First-principles data

Calculations on monoclinic TiTa$_{2}$NbO$_{8}$ (C2/m) (lattice parameters set to TiV$_{2}$NbO$_{8}$ values) with GGA-PBE yield an avg. NN distance r$_{NN}$ of 1.961 Å and an average of the 6 shortest interatomic distances from the Ta site of 1.993 Å.
With GGA-PBEsol, we obtain for cubic Fe$_{3}$GaN (Pm-3m) a V/N of 10 Å3/atom.
With HSE, we obtain for trigonal ordered TaS$_{0.5}$Se$_{1.5}$ (P3m1) a calculated bandgap of 0.0 eV.
Calculations on CdCrTe2 (Cm) with GGA-PBEsol (remark: not the ground state) yield a calculated bandgap of 0.0 eV.
Calculations on trigonal ordered Hg$_{0.5}$Zn$_{0.5}$S (P3m1) (+3% strain applied along the [11-20] axis) with GGA-PBEsol (remark: without LO-TO splitting) yield a highest phonon wavenumber at q = 0 (without LO–TO splitting) of 322 cm⁻¹.
With PET-OMat-S (machine-learned potential), we obtain for orthorhombic Re$_{2}$AlB$_{2}$ (Cmmm) a lowest optical-branch frequency at the BZ center (negative for an imaginary mode) of 99.39 cm⁻¹.
With r²SCAN, we obtain for monoclinic ordered Sn$_{0.375}$Si$_{0.625}$ (C2/c) (-1.2% strain applied along the [100] axis) a calculated minimum direct band gap of 0.808 eV.
Calculations on orthorhombic In$_{2}$Sc$_{4}$GaN$_{7}$ (Imm2) with revPBE (remark: doubtful: it includes the strain energy of another functional's geometry) yield an enthalpy of formation of -0.8 eV per atom.
Calculations on BaCd2P2 (P-3m1) (on the lattice of BaCd2As2) with GGA-PBEsol yield a compression modulus of 41 GPa.
With rVV10, we obtain for InPS2 (P-6m2) a mean density of states in a window of roughly ±0.2 eV centred on E$_{F}$ of 0.383 states/eV per atom and an average band velocity magnitude at E$_{F}$ of 4.977 10⁵ m/s.
Calculations on monoclinic HfSSe (C2/m) with r²SCAN+D3(BJ) yield a calculated density of 6.689 g/cm3, an avg. NN distance r$_{NN}$ of 2.582 Å, an a-axis length of 13.69 Å, a b of 3.688 Å, a unit-cell parameter c of 6.385 Å and an interaxial angle β in the conventional cell of 116.9 °.
Calculations on trigonal ordered Sc$_{0.5}$In$_{0.25}$Ga$_{0.25}$N (P3m1) (P3m1-ordered, unlike-pair fraction 20%) with GGA-PBE yield an E − E(P3m1 order, 40% unlike pairs) of -5.169 meV/atom.
Calculations on Zn5S4Te (R3m) with GGA-PBEsol yield an enthalpy of formation of -0.7 eV per atom.
Calculations on Tl3SbCl6 (Fm-3m) with GGA-PBE yield an a-axis length of 11.32 Å, a calculated density of 4.342 g/cm3, an avg. NN distance r$_{NN}$ of 2.960 Å, a minimum first-shell coordination distance d$_{min}$ of Tl of 3.003 Å and a longest center-to-vertex distance in the Tl coordination polyhedron of 4.005 Å.
With r²SCAN, we obtain for HfW2ZrO8 (P2/m) an enthalpy of formation of -2.7 eV per atom.
With r²SCAN, we obtain for trigonal Hf$_{2}$NbO$_{6}$ (P-3m1) (+3% biaxial strain parallel to (0001), zero out-of-plane strain) (remark: doubtful: the average over energy may be far from the value at the Fermi level itself, and can even change the other way) a mean density of states in a window of roughly ±0.2 eV centred on E$_{F}$ of 0.751 states/eV per atom.
Calculations on tetragonal Sr$_{2}$ZrNbO$_{6}$ (P4/mmm) with SevenNet-l3i5 (machine-learned potential) yield an enthalpy of formation of -3.0 eV per atom.
Calculations on monoclinic ordered Si$_{0.75}$Ge$_{0.25}$O$_{2}$ (C2) with GW (G₀W₀@PBE) yield a calculated bandgap of 8.1 eV.
With r²SCAN0, we obtain for cadmoselite (CdSe) a calculated bandgap of 2.4 eV. Measurements on it find a band gap of 1.7 eV (300 K).
Calculations on orthorhombic ZrTi$_{2}$Zn$_{2}$Sn$_{2}$ (Fmmm) with PET-MAD-S 1.6 (machine-learned potential) yield a G$_{VRH}$ of 61.17 GPa and an isotropic Young's modulus in the Voigt–Reuss–Hill (VRH) scheme of 153.3 GPa.
With GGA-PBEsol, we obtain for V$_{2}$CP MAX phase an enthalpy of formation of -0.8 eV per atom.
Calculations on FeCo3PtNi3 (P4mm) (+1% uniaxial strain along [001]) with GGA-PBE yield a mean density of states in a window of roughly ±0.2 eV centred on E$_{F}$ of 1.046 states/eV per atom, an electron spin polarization in an energy window around E$_{F}$ of -65.93 %, a largest local magnetic moment (spin contribution) of 2.788 μB, an E(ε) − E(0) of 0.586 meV/atom and a uniaxial stress (tension positive) of 1.696 GPa.
Calculations on hexagonal ordered In$_{0.5}$Ga$_{0.5}$Se$_{0.5}$Te$_{0.5}$ (P-6m2) with PBE+D3(BJ) (remark: doubtful: the gap is so narrow that the bands may be inverted) yield an electron band mass of 0.06 m_e.
Calculations on orthorhombic Zn$_{3}$CTe (Pmmm) (under 16 GPa) with r²SCAN+D3(BJ) yield a mean density of states in a window of roughly ±0.2 eV centred on E$_{F}$ of 0.194 states/eV per atom.
With GGA-PBE, we obtain for SrHfSb2Te2 (P4mm) (-2.25% biaxial strain in the (100) plane) (remark: doubtful) an E(ε) − E(0) of 7.175 meV/atom.
With MACE-MPA-0 (machine-learned potential), we obtain for monoclinic Ge$_{2}$Sb$_{2}$Te$_{5}$ (Cm) an enthalpy of formation of -0.1 eV per atom. Measurements on Ge2Sb2Te5 (layered tetradymite-like, P-3m1) find a formation enthalpy of -96.16 kJ/mol (298 K, silver-saturated, extrapolated from 455-505 K, EMF of galvanic cells).
With revPBE, we obtain for half-Heusler IrMnSb (uniaxial ε_[001] = +2.4%, ε$_{⊥}$ = 0) a mean density of states in a window of roughly ±0.2 eV centred on E$_{F}$ of 0.522 states/eV per atom, an average band velocity magnitude at E$_{F}$ of 4.251 10⁵ m/s, an electron spin polarization in an energy window around E$_{F}$ of 34.42 % and a largest local magnetic moment (spin contribution) of 3.365 μB.
Calculations on tetragonal Ho$_{7}$Co$_{4}$InGe$_{12}$ (P4/m) with GGA-PBE yield an enthalpy of formation of -0.7 eV per atom.
Calculations on tetragonal RuCuAg (I4mm) (+0.5% biaxial strain parallel to (110)) with PET-OMat-S (machine-learned potential) yield an E(ε) − E(0) of 0.241 meV/atom and a mean biaxial stress (tension positive) of 0.551 GPa.
Calculations on orthorhombic ordered MoSe$_{1.5}$Te$_{0.5}$ (Imm2) with PET-MAD-S 1.6+D3(BJ) (machine-learned potential) yield a lowest optical-branch frequency at the BZ center (negative for an imaginary mode) of 25.00 cm⁻¹.
Calculations on tetragonal ordered Sn$_{0.5}$Ge$_{0.5}$C$_{3}$ (P-42m) with PET-OMat-S (machine-learned potential) yield an enthalpy of formation of 1.2 eV per atom.
Calculations on tetragonal NbO$_{2}$ (I4$_{1}$/amd) (under 6 GPa) with GGA-PBEsol yield a V/N of 11 Å3/atom. When NbO2 (I41/a) at ambient pressure is measured, the volume is 11.72 Å³/atom (diffraction).